When Mg₂SiGeP₃Bi (space group #1) is calculated with DFT (PBEsol), the theoretical band-gap energy is 0.78 eV.
We ran hybrid DFT (HSE06) on Li₂MgZnBi₂ (space group #115) and found that its theoretical band-gap energy is 0.33 eV.
We ran PBEsol+D3(BJ) on PbLa₂SnO₆ (space group #146) and found that its theoretical band-gap energy is 2.68 eV.
When Rb₂AuCuSe₂ (space group #12) (at the lattice parameters of Cs₂AuCuSe₂) is calculated with DFT (r2SCAN), the theoretical band-gap energy is 1.62 eV.
We ran DFT (PBEsol) on Sr₃V₂O₆ (space group #139) and found that its theoretical band-gap energy is 0.00 eV.
We ran hybrid DFT (HSE06) on Rb₂SCl₆ (space group #225) (+1% [111] uniaxial strain, lateral dimensions fixed) and found that its theoretical band-gap energy is 2.88 eV.
We ran M08-SO on Mg₂Cd₃S₅ (space group #44) and found that its theoretical band-gap energy is 4.29 eV.
We ran DFT-LDA on Cu5As (space group Cmmm) and found that its theoretical band-gap energy is 0.00 eV.
When Al₅N₂As₃ (space group #160) is calculated with DFT (PBEsol), the theoretical band-gap energy is 0.00 eV.
When Ca₂MgNBi (space group #123) is calculated with DFT (PBEsol), the theoretical band-gap energy is 0.00 eV.
We ran r2SCAN+D3(BJ) on orthorhombic HgO (shear strain of +3.38% between the [100] and [001] directions) (remark: doubtful: two programs disagree under rVV10) and found that its theoretical band-gap energy is 1.56 eV. In the lab, unstrained HgO (Pnma) shows a band gap of 1.9 eV (powder).
We ran OFR2 on Co3NiCu8 (space group P-3m1) and found that its theoretical band-gap energy is 0.00 eV.
We ran DFT (r2SCAN) on Ta₂WO₈ (space group #8) ((001) plane strained biaxially by +1.5%) and found that its theoretical band-gap energy is 1.71 eV.
We ran mBJ on Bi₄Se₃O₄ (space group #38) ((010) plane strained biaxially by -2.4%) and found that its theoretical band-gap energy is 1.30 eV.
When CuZr₃N (space group #47) is calculated with hybrid DFT (HSE06), the theoretical band-gap energy is 0.00 eV.
When In2GaAlAs3P (space group Cm) (-1% biaxial strain in the (001) plane) is calculated with hybrid DFT (HSE06), the theoretical band-gap energy is 1.31 eV.